r2SCAN predicts that EuTl3 (#194) has a V/N of 28.7 Å³ per atom. Measurements on EuTl3 (Pm-3m) find a volume of 26.26 Å³/atom (diffraction).

r2SCAN predicts that Li2CdGeSe4 (#82) has a V/N of 25.0 Å³ per atom.

r2SCAN gives alpha-Si3N4 a V/N of 10.4 Å³ per atom. Measurements on it find a volume of 10.49 Å³/atom (diffraction).

r2SCAN predicts that CaMg2Cu2 (C2/m) has a V/N of 21.3 Å³ per atom.